[HSE] strontium orthogermanate [P-3m1]: computed band gap Eg = 4.19 eV
[r2SCAN+rVV10] Tl4HfTe4 [R-3]: B0 = 28 GPa
[GGA-PBEsol] AlB2-type TaB2 [P6/mmm]: magnetic moment per atom = 0.00 μ_B/atom
[r2SCAN+rVV10] MgGa2Te2S2 [R-3m]: B0 = 33 GPa
[r²SCAN] Ba3Ni2O6 [I4/mmm] (remark: the magnetic order is undecided): magnetic moment per atom = 0.00 μ_B/atom
[r2SCAN+rVV10] calcium antimonide (Ca5Sb3) [P63/mcm]: volume per atom = 30.5 A^3/atom; vs experimental value: volume 31.02 Å³/atom (diffraction)
[r²SCAN] intermetallic MnRh4 [I4/m]: largest local moment = 3.74 μ_B, spontaneous magnetization = 0.00 T, abs((N_↑ − N_↓)/(N_↑ + N_↓)) at EF = 0.00 %, energy gain of the FM state over the most stable alternative spin configuration = -97 meV per magnetic atom
[r2SCAN+rVV10] calcium monophosphide [P-62m]: calculated density = 2.47 g/cc, energy relative to competing phases = -29 meV per atom, energy of cohesion = 4.17 eV atom⁻¹
[r2SCAN+rVV10] YI2Cl [C2/m]: heat of formation = -1.96 eV atom⁻¹
[r²SCAN] CoSn [P213], (100) surface: work function φ = 4.29 eV
[r²SCAN] V3MoO6 [R3], (0001) surface: γ_surf = 1.65 J/m^2
[r2SCAN+rVV10] Ga8SbAs7 [F-43m]: calculated density = 5.38 g/cc, energy relative to competing phases = 19 meV per atom, energy of cohesion = 3.42 eV atom⁻¹
[r²SCAN] potassium sodium zinc oxide (KNaZn3O4) [Cm], (010) surface plane: γ_surf = 0.81 J/m^2
[r²SCAN] MgIn2GeN4 [I-42m]: magnetic moment per atom = 0.00 μ_B/atom
[r2SCAN+U] AgVO2(SeO3) [Pbcm]: calculated density = 4.83 g/cc, energy relative to competing phases = -14 meV per atom
[r²SCAN] rhodium indium arsenide (Rh4InAs3) [Imm2], (011) surface plane: γ_surf = 1.25 J/m^2
[HSE] indium vanadium oxide (In2V2O7) [C2/m]: volume per atom = 13.3 A^3/atom
[r²SCAN] barium copper scandium sulfide (BaCuScS3) [Cmcm]: volume per atom = 21.4 A^3/atom
[r²SCAN] lanthanum iridium oxide (LaIrO3) [Pnma]: heat of formation = -2.23 eV atom⁻¹
[r²SCAN] Mg5Rh6Sb [Immm]: energy of decomposition with loss of solid magnesium = 0.98 eV per Mg atom, first-step mass loss due to Mg release = 4.8 %
[r²SCAN] V2NH [R-3m]: volume per atom = 8.0 A^3/atom
[r²SCAN] tetragonal KN3 [I4/mcm]: volume per atom = 16.3 A^3/atom; vs experimental value: volume 16.62 Å³/atom (diffraction)
[r²SCAN] intermetallic LiZrGa [P4/nmm]: volume per atom = 18.3 A^3/atom
[r²SCAN] BaGeN2 [Cmce], (010) surface: E_vac − E_VBM = 1.96 eV
[r²SCAN] FeCo5Ga2 [I4/mmm], (114) surface: γ_surf = 2.00 J/m^2
[r2SCAN+U] lithium iron aluminum oxide (Li4Fe3AlO8) [R-3m]: rigidity modulus = 86 GPa, elastic modulus = 213 GPa
[r²SCAN] Y2CoC [Immm]: magnetic moment per atom = 0.00 μ_B/atom
[HSE] La3PN5 [I4/mcm]: computed band gap Eg = 0.00 eV
[r²SCAN] sodium copper oxide (NaCuO) [I4/mmm]: rigidity modulus = 25 GPa, elastic modulus = 64 GPa
[the RPA on formation and cohesion (on r2SCAN's orbitals)] orthorhombic Sr2ScGaO5: atomisation energy per atom within the random phase approximation (RPA) = 5.57 eV atom⁻¹, energy of formation from the elements within the RPA = -3.13 eV atom⁻¹
[G₀W₀@HSE06] chromous orthosilicate [Fddd]: smallest direct QP gap between same-spin bands from one-shot GW on HSE06 = 4.84 eV, CBM exchange splitting (G0W0, HSE06 starting point) = 0.00 eV, HSE06+G0W0 band gap = 4.80 eV, VBM spin splitting (G0W0, HSE06 starting point) = 0.00 eV
[r²SCAN] bismuth molybdenum oxide (BiMoO4) [Cmcm]: volume per atom = 13.5 A^3/atom